Simulation summary

Q: What does DFT (PBE) give for Mg5ZnSe6 (R3)?
A: The direction-averaged hole mass mh (harmonic mean) is 0.498 m0, the Voigt–Reuss–Hill shear modulus is 16.94 GPa, the E_VRH is 45.32 GPa, the C11 is 70.88 GPa and the C12 is 37.84 GPa.

Q: What does DFT-LDA give for SnGeS2 (Pm)?
A: The lowest ω_opt(Γ) (< 0 if imaginary) is 38.15 cm-1.

Task: estimate the r2SCAN meta-GGA result for ordered Sn0.0625Ge0.0625Si0.875 (P-42m, tetragonal) (+4.5% uniaxial strain along [001]).
Answer: theoretical minimum vertical band gap 0.352 eV

Task: estimate the r2SCAN meta-GGA result for Zr2Si4CGe5 (P3m1, trigonal).
Answer: heat of formation 0.31 eV per atom

Q: What does TPSS give for Co2PtNi9 (P4/mmm)?
A: The magnetic moment per atom is 0.78 μ_B/atom.

Q: What does r2SCAN meta-GGA give for MnTiO3 (R3c) (-1.5% biaxial strain in the (0001) plane)?
A: The maximum spin magnetic moment on a single atom is 4.399 μB, the elastic strain energy is 5.592 meV atom⁻¹ and the average in-plane normal stress (+ tensile, − compressive) is -5.502 GPa.
In the lab, unstrained MnTiO3 (R3c) shows an ordered moment of 3.9 μB (for Mn, at 2 K, by neutron diffraction).

Task: estimate the DFT (PBEsol) result for RhTe2 (Pnnm) (+1% uniaxial strain along [010], other dimensions held).
Answer: average nearest-neighbor distance 2.656 angstrom, distance from tellurium to the closest atom in its first coordination shell 2.656 angstrom and first-shell Te bond distance (max.) 2.973 angstrom

Q: What does GFN1-xTB (tight binding) give for Ge3C (P3m1, trigonal) (-0.8% uniaxial strain along [11-20])?
A: The D(E) averaged from about 0.2 eV below to about 0.2 eV above EF is 0.091 states/eV per atom, the elastic strain energy is 0.370 meV atom⁻¹ and the stress along the uniaxial loading direction (positive for tension) is -0.795 GPa.

Task: estimate the vdW-DF-C09 result for PbHgMo4 (C2/m, monoclinic) (at 3 GPa).
Answer: volume 17.1 A^3/atom

Task: estimate the PBE+D3(BJ) result for SnTaSe4 (P-3m1, trigonal).
Answer: volume 23.3 A^3/atom

Task: estimate the r2SCAN meta-GGA result for MoB2 (P63/mmc) (+2.25% uniaxial strain along [1-100]).
Answer: a-axis lattice constant 3.063 angstrom, c lattice constant 13.88 angstrom, ρ 7.015 g/cm3, average nearest-neighbor distance 1.943 angstrom, distance from molybdenum to the closest atom in its first coordination shell 2.217 angstrom and first-shell Mo bond distance (max.) 2.378 angstrom
As measured, unstrained MoB2 (phase not stated) has a density of 7.78 g/cm³ (X-ray density from lattice constants).

Task: estimate the HSE06 hybrid DFT result for ZnSnO2 (P4mm, tetragonal).
Answer: theoretical minimum vertical band gap 2.609 eV

Task: estimate the MACE-MPA-0 (machine-learned potential) result for Sn4C3Ge (P-43m, cubic) (remark: without LO-TO splitting).
Answer: highest-frequency Γ mode without LO–TO splitting 493 cm-1

Task: estimate the DFT (PBE) result for VZrSr2O6 (P4/mmm, tetragonal) (+3% biaxial strain in the (001) plane).
Answer: volume 13.6 A^3/atom

Task: estimate the SevenNet-l3i5 (machine-learned potential) result for titanium dioxide (P4_2/nmc, tetragonal).
Answer: volume 10.2 A^3/atom
In the lab, TiO2 (P42/mnm) shows a volume of 10.39 Å³/atom (300 K, diffraction).

Q: What does DFT (PBE) give for InSc2Y3N6 (P2/m, monoclinic) (-0.75% uniaxial strain along [100])?
A: The me* is 0.26 m0.

Task: estimate the DFT-LDA result for NiW3 (Fm-3m) (on the lattice of TaW3).
Answer: magnetic moment per atom 0.00 μ_B/atom

Task: estimate the DFT (PBE) result for LiNbO3-type magnesium metasilicate.
Answer: a-axis lattice constant 4.877 angstrom, c lattice constant 12.57 angstrom, ρ 3.863 g/cm3 and average nearest-neighbor distance 1.820 angstrom
In experiments on MgSiO3 (enstatite, Pbca), the density is 3.2 g/cm³ (298 K).

Q: What does DFT (PBEsol) give for PdCoNi6 (R-3m) (at 20 GPa)?
A: The volume is 10.3 A^3/atom.

Q: What does PBE+U give for Fe3Sr2NaO6 (Fmmm, orthorhombic)?
A: The magnetic moment per atom is 0.00 μ_B/atom.

Task: estimate the SevenNet-0 (machine-learned potential) result for Y211 (Immm, orthorhombic) (remark: without LO-TO splitting).
Answer: highest-frequency Γ mode without LO–TO splitting 706 cm-1

Q: What does SCAN give for ordered SnS0.25Te1.75 (P3m1, trigonal) (on the lattice of Mo4STe7)?
A: The D(E) averaged from about 0.4 eV below to about 0.4 eV above EF is 0.604 states/eV per atom.

Task: estimate the r2SCAN0 result for In3Al2P2Sb3 (Imm2).
Answer: theoretical minimum vertical band gap 1.673 eV

Task: estimate the r2SCAN+rVV10 result for VHfSi (F-43m, cubic) (remark: doubtful: it includes the strain energy of another functional's geometry).
Answer: heat of formation 0.19 eV per atom